DFT results

[rev-vdW-DF2] Pb1 Re1 S2 Se2 [#156]: average DOS within approximately ±0.2 eV of the Fermi level = 0.787 states/eV per atom
[r²SCAN] S4 V3 [#176], +1.6% [11-20] uniaxial strain: volume = 16.7 Å3/atom [lab value: unstrained S4 V3 (P63/m): volume 16.99 Å³/atom (295 K, diffraction)]
[PET-OMAD-S (machine-learned potential)] Al1 Ga2 In1 Sb4 [#25], -1.5% [100] uniaxial strain: volume = 29.9 Å3/atom
[PBEsol] Bi1 Cl4 Na1, isolated sheet, +2% in-plane biaxial strain: theoretical minimum direct band gap = 2.905 eV
[PBEsol] B3AlIn2N6 [P31m]: electron effective mass = 0.31 m_0
[PBEsol] Ge1 O1 P2 Si1 [#9]: static dielectric constant = 12.2
[r²SCAN] gamma-Si3N4 [#227], +0.75% isotropic strain within the (001) plane: volume = 8.3 Å3/atom [lab value: unstrained Si3N4 (P63/m): volume 10.40 Å³/atom (295 K, diffraction)]
[PBE+D3(BJ)] ordered ZrS1.5Se0.5 [#156]: bulk elastic modulus = 39 GPa
[PBE] C1 Sn7 [#215], -1.5% isotropic strain within the (001) plane: average DOS within approximately ±0.2 eV of the Fermi level = 0.354 states/eV per atom, strain energy = 1.717 meV atom⁻¹, avg. in-plane stress (+ = tension) = -0.666 GPa
[PBEsol] Sn2Ge3Si3 [Cm], -1% uniaxial strain along [100]: volume = 24.1 Å3/atom
[HSE06] Ni1 O1 [#166]: net magnetization = 0.00 μB/atom
[r²SCAN] Cu3 In4 [#139]: theoretical E_gap = 0.00 eV
[vdW-DF2] Mg3HgSTe3 [Pmm2]: electron effective mass = 0.16 m_0
[PBE] calcite-type NiCO3: theoretical minimum direct band gap = 1.683 eV
[PBE+D3(BJ)] demicheleite-(Br) (BiSBr), -1.5% isotropic strain within the (100) plane: longest center-to-vertex distance in the Bi coordination polyhedron = 3.033 angstrom, strain perpendicular to the (100) plane = 1.283 %
[PBE] Mn5 Si6 V5 [#157] (remark: not the ground state): volume = 12.5 Å3/atom